| Compound | Symmetry | Case | Functional | Cell volume per atom [A^3/atom] | experiment |
|---|---|---|---|---|---|
| Na₂MgGeS₄ | I-42m | - | HSE | 21 | - |
| Ru₃Si₄ | C2/m | - | SevenNet-l3i5 (machine-learned potential) | 15 | - |
| B₂CS | I-42d | - | SevenNet-0 (machine-learned potential) | 9 | - |
| LaAu₂Li₂ | I4/mmm | biaxially strained by +0.8% in the (001) plane | PBEsol+D3(BJ) | 20 | - |
| V₃W₅ | Im-3m | -2.4% uniaxial strain parallel to [111] | r²SCAN | 15 | - |
| TaCo₂ | Fd-3m | - | SevenNet-l3i5 (machine-learned potential) | 13 | volume = 12.59 Å³/atom (diffraction) |
| MgMn3Hg2Te6 | C2 | - | GGA-PBEsol | 32 | - |
| CoNi | Pmma | - | DFT-LDA | 10 | - |
| Pt4Ni5 | I4/mmm | +0.8% biaxial strain in the (001) plane | MEAM (force field) | 13 | - |
| La3Au3Bi4 | I-43d | at 0.5 GPa | r²SCAN | 28 | - |
| Sc4CPb2 | I4/mmm | - | r²SCAN | 22 | - |
| C₁₂H₄Cl₄Se₂S₄ | P-1 | - | rVV10 | 16 | - |
| PtPdSi₂ | P2₁/m | biaxially strained by -2% in the (100) plane | optB88-vdW | 15 | - |
| Ni₃CuAl₂ | P3m1 | biaxially strained by -1.2% in the (11-20) plane | HISS | 12 | - |
| Mg₂ScWO₆ | R3 | ordered, space group R3, 75% unlike pairs | PET-OMat-S (machine-learned potential) | 11 | - |
| TiSe₂ | R-3m | at 8 gigapascals | HSE06+D3(BJ) | 19 | TiSe2 (P-3m1) at ambient pressure: volume = 21.80 Å³/atom (diffraction) |
| cubic TiS₂ | - | -2.4% uniaxial strain parallel to [001] | PBEsol+U | 19 | unstrained TiS2 (C2/m): volume = 39.12 Å³/atom (diffraction) |
| Li₃AsO₄ | P-43n | biaxially strained by -1.5% in the (001) plane | PET-OMAD-S (machine-learned potential) | 10 | - |
| GeSc2S2Te2 | Pmm2 | at 0.5 GPa | GGA-PBEsol | 24 | - |
| C₇H₁₀NO₅P | P-1 | - | r²SCAN+D3(BJ) | 9 | volume = 9.23 Å³/atom (100 K, diffraction) |
| ZrScAg₈ | C2/m | - | PET-MAD-S 1.6 (machine-learned potential) | 18 | - |
| BeCdZnSe₃ | Imm2 | -3.6% uniaxial strain parallel to [010] | MACE-MPA-0 (machine-learned potential) | 23 | - |
| NaInGa₄Se₈ | P-42m | - | PET-OMAD-S (machine-learned potential) | 27 | - |
| Sr₂AuAsO₆ | C2/m | - | MACE-MPA-0 (machine-learned potential) | 14 | - |